Simulation summary

Formula & Symmetry & Case & Theory & Remark & Result & experiment \\
\hline
Cr2Ti2O7 & Pc & - & r²SCAN+U & - & bulk modulus B 209 GPa & - \\
Sc$_4$CsSe$_4$S$_2$ & P2/m & - & r²SCAN & - & average volume per atom 26.8 A^3/atom & - \\
TiTa2S9 & P21/m & - & r²SCAN+rVV10 & - & density 5.30 g cm⁻³; signed distance to the hull of all other phases (positive above) 18 meV per atom; cohesive energy (E$_{coh}$) 5.12 eV/atom; DOS(E$_F$) 0.12 per eV per atom & - \\
Sn$_2$Co$_3$FeTi$_2$ & Pn$\bar{3}$m & - & r²SCAN & - & average volume per atom 13.9 A^3/atom & - \\
(21$\bar{3}$1) Zn$_3$Ni$_2$Y surface & P6/mmm & nonmagnetic calculation & GGA-PBEsol & - & E$_{surf}$ 1.65 J/m² & - \\
FeNi$_{19}$O$_{20}$ & C2/m & - & r²SCAN+U & - & bulk modulus B 211 GPa & - \\
CsBeSiH5 & P21/c & - & r²SCAN & - & shear modulus 3 GPa; Young's modulus 8 GPa & - \\
ilmenite NbLiO$_3$ & - & - & HSE & - & computed smallest direct gap 5.61 eV; computed SOC-corrected band gap 5.61 eV; density 4.40 g cm⁻³; signed distance to the hull of all other phases (positive above) 24 meV per atom & NbLiO3 (R3c): smallest direct gap 4.12 eV (optical absorption), optical gap 3.85 eV (optical absorption); NbLiO3 (trigonal 3m, R3c): density 4.64 g/cm³ (single crystal) \\
(11$\bar{2}$0) Ga$_6$Ni$_4$Ca surface & P$\bar{6}$m2 & nonmagnetic calculation & r²SCAN & - & E$_{surf}$ 1.24 J/m² & - \\
Ga$_3$InZn$_{14}$O$_{20}$ & P2/m & - & GGA-PBEsol & - & shear modulus 47 GPa; Young's modulus 127 GPa & - \\
Hf4AlC3 & P63/mmc & - & r²SCAN & - & average volume per atom 14.6 A^3/atom & - \\
Ba$_2$H$_7$B & P3m1 & - & r²SCAN+rVV10 & - & computed band-gap energy 2.27 eV & - \\
Al$_3$Pt$_2$Ir$_6$Sc$_7$CsTe$_2$ & Pmmm & - & r²SCAN & - & bulk modulus B 72 GPa & - \\
Ti$_{10}$CsGe$_{10}$Sb$_{10}$ & I4/mmm & - & r²SCAN+rVV10 & - & mean surface energy of the equilibrium morphology 0.83 J/m²; largest {hkl} Wulff area fraction 52 %; flatness of the crystal's equilibrium form 2.61; elongation of the Wulff polyhedron 1; Wulff crystal sphericity 0.80; formation energy of a 5 nm nanoparticle -0.325 eV/atom & - \\
(01$\bar{1}$5) Ni$_2$La$_2$Se surface & R$\bar{3}$m & - & r²SCAN & on (01−15), next to La and Ni & ΔE‡_diss from N$_2$(g) (r²SCAN) 0.05 eV; N$_2$ dissociation barrier relative to the adsorbed molecule at the r2SCAN level 0.42 eV; r2SCAN energy of N$_2$ fragments coadsorbed on neighboring sites -2.42 eV & - \\
barium platinate(11-23) & P6_3/mmc & - & r²SCAN & perhaps lowered by a distortion & E$_{surf}$ 0.96 J/m² & - \\